Calculations on rhombohedral Ge₁₃Si (space group R3) with BEEF-vdW yield a formation energy of 0.01 eV per atom.
Calculations on orthorhombic Sr₇CaMg₂Zn₆ intermetallic (space group Fmm2) with r²SCAN yield a formation energy of -0.12 eV per atom.
Calculations on orthorhombic ScNi₂Pt₂Au intermetallic (space group Imm2) with SCAN+rVV10 yield a formation energy of -0.66 eV per atom.
With PBEsol, we obtain for monoclinic Ba₃Hf₃As₅P (space group Cm) a formation energy of -1.09 eV per atom.
Calculations on triclinic CaAsP₂ (space group P-1) with rev-vdW-DF2 (remark: doubtful: it includes the strain energy of another functional's geometry) yield a formation energy of -0.64 eV per atom.
Calculations on monoclinic KAlSeS (space group C2) with LDA (remark: doubtful: it includes the strain energy of another functional's geometry) yield a formation energy of -1.23 eV per atom.
Calculations on orthorhombic LaZn₄ intermetallic (space group Cmcm) with PBEsol yield a formation energy of -0.32 eV per atom. When it is measured, the formation enthalpy is -162 kJ/mol (give or take 0.031, at 298 K, by solution calorimetry in tin).
With rVV10, we obtain for monoclinic In₂SSe₂ (space group C2/m) a formation energy of -0.49 eV per atom.
With r²SCAN, we obtain for tetragonal copper nickel oxide (CuNiO₂) (space group I4₁22) a formation energy of -0.88 eV per atom.
With LDA, we obtain for VNiGa2 (space group P4/mmm) (remark: doubtful: it includes the strain energy of another functional's geometry) a formation energy of -0.33 eV per atom.
With HSE06, we obtain for tetragonal nickel aluminum sulfide (NiAlS₂) (space group I-42d) a formation energy of -1.02 eV per atom.
With PET-MAD-S 1.6+D3(BJ) (machine-learned potential), we obtain for a sheet of Zr2S3Se (space group Pmn21) (1 layer) a formation energy of -1.73 eV per atom.
Calculations on monoclinic gallium selenide (Ga₂Se₅) (space group C2/m) with rev-vdW-DF2 yield a formation energy of -0.38 eV per atom.
Calculations on triclinic lanthanum tungsten oxide (La₂W₂O₉) (space group P-1) with r2SCAN+D3(BJ) yield a formation energy of -3.05 eV per atom. In the lab, it shows a formation enthalpy of -3707 kJ/mol, or -2.955 eV/atom.
With PBEsol, we obtain for HfTi3Au4 (space group Fmm2) a formation energy of -0.44 eV per atom.
Calculations on orthorhombic Sn₃Mg₂Se₂Te₃ (space group Immm) with PET-MAD-S 1.6 (machine-learned potential) yield a formation energy of -0.64 eV per atom.